compound & symmetry & functional & remark & formation energy [eV/atom] & experimental value \\
\hline
Tl3AsS4 fangite & - & r2SCAN & - & -0.40 & - \\
Cu2ZnSnS4 & I-4 & r2SCAN+D3 & - & -0.57 & formation enthalpy = -468 kJ/mol, or -0.606 eV per atom (at 298 K, by reaction calorimetry from simple sulphides) \\
B2 YIr & Pm-3m & rVV10 & - & -0.85 & formation enthalpy = -132 kJ/mol (powder, direct synthesis calorimetry at 1473 K) \\
Li2EuGeS4 & I-42m & optB86b-vdW & - & -1.31 & - \\
tetragonal KO2 & I4/mmm & revPBE+D3 & - & -0.91 & formation enthalpy = -284.5 kJ/mol (tetragonal, 298 K) \\
Na7Co2O6 & C2/c & r2SCAN+rVV10 & - & -1.46 & - \\
Sm2Mn3Sb4S12 & C2/m & LAK & - & -1.03 & - \\
cubic TiBr4 & - & RPBE & it relaxed far from the starting structure & -1.31 & formation enthalpy = -617.98 kJ/mol (298 K) \\
CoSb3 skutterudite & - & LAK & - & 0.01 & formation enthalpy = -66 kJ/mol (298 K, thermochemical tables) \\
chalcopyrite AgGaS2 & - & B3LYP & - & -0.67 & formation enthalpy = -302.8 kJ/mol, or -0.7846 eV/atom (298 K, EMF) \\
PbCl2-type ThS2 & Pnma & r2SCAN & - & -2.30 & formation enthalpy = -627.6 kJ/mol (orthorhombic, 298 K) \\
chernovite-(Y) (YAsO4) & - & rVV10 & - & -2.50 & - \\
InBr3 & C2/m & r2SCANh & - & -1.05 & formation enthalpy = -428.9 kJ/mol (298 K) \\
CsBi3Se5 & Pnma & PBEsol & - & -0.57 & - \\
chalcopyrite CuGaSe2 & - & r2SCAN-L & - & -0.53 & formation enthalpy = -316.6 kJ/mol \\
YB4 & P4/mbm & r2SCAN+rVV10 & - & -0.67 & formation enthalpy = -261.7 kJ/mol (UB4 type, 298 K, reaction calorimetry with Pt) \\